Simulation summary

Calculations on DyNbS₄ (space group I4̄m2) (external pressure of 1 GPa) with GGA-PBEsol yield a volume of 23 Å³/atom. Calculations on PbSn₄S₅ (space group I4/mmm) with LDA yield a volume of 23 Å³/atom. Experiment gives ScAlO3 (Pnma) a volume of 9.30 Å³/atom (283 K, diffraction). Calculations on ScAlO₃ (space group R3c) with rigid-ion Morse (force field) yield a volume of 10 Å³/atom. Calculations on AlMoN₂ (space group P3̄m1) with revPBE yield a volume of 9 Å³/atom.